Formula	Space group	Case	observed	Method	Remark	Result
Sr4SnTe5	Imm2	gap: HSE06, wavelength: 589, thickness: 500	-	r2SCAN with spin-orbit coupling, by independent particles and with the shift to HSE06's gap	-	difference in optical absorption threshold between polarizations including spin-orbit interaction 1.43 eV; maximum theoretical photovoltaic efficiency of a 500 nm thick absorber layer including spin-orbit coupling 31.3 %; high-frequency dielectric constant in the independent-particle approximation with spin-orbit coupling 7.85
rock-salt KBr	Fm-3m	-	formation enthalpy = -393.9 kJ/mol (compiled standard enthalpy)	vdW-DF-cx	-	formation energy from the elements -1.8 eV per atom
K2Zr3OF12	R-3m	-	-	r²SCAN	-	formation energy from the elements -3.9 eV per atom
Pb4SCl6	Imm2	-	density = 6.08 g/cm³ (orthorhombic, directly measured)	r2SCAN+rVV10	-	ρ_calc 6.11 g/cc; signed distance to the hull of all other phases (positive above) 26 meV atom⁻¹; cohesive energy E_c 3.42 eV per atom
SrSbTe2	P4/mmm	-	-	r2SCAN+rVV10	-	ρ_calc 5.66 g/cc; signed distance to the hull of all other phases (positive above) 136 meV atom⁻¹; cohesive energy E_c 3.38 eV per atom; density of states at the Fermi level 0.37 per eV per atom
Na3PO4	Pmn2_1	-	-	r²SCAN	-	electronic contribution to the dielectric constant 2.17; min. optical phonon freq. 79 cm^-1; maximum zone-center phonon frequency with LO-TO splitting 1095 cm^-1; Pekar factor 1/ε_∞ − 1/ε_0 0.239
NaGaAs	P4/nmm	-	-	r²SCAN	-	ρ_calc 3.96 g/cc; cohesive energy E_c 2.60 eV per atom; density of states at the Fermi level 0.202 per eV per atom
OsReO6	P4/mmm	-	-	r²SCAN	the magnetic order is undecided	maximum local magnetic moment 0.16 Bohr magnetons; magnetic polarization J 0.00 T; absolute DOS spin polarization at E_F 0.0 %; energy gain of the FM state over the most stable alternative spin configuration -0.6 meV per magnetic atom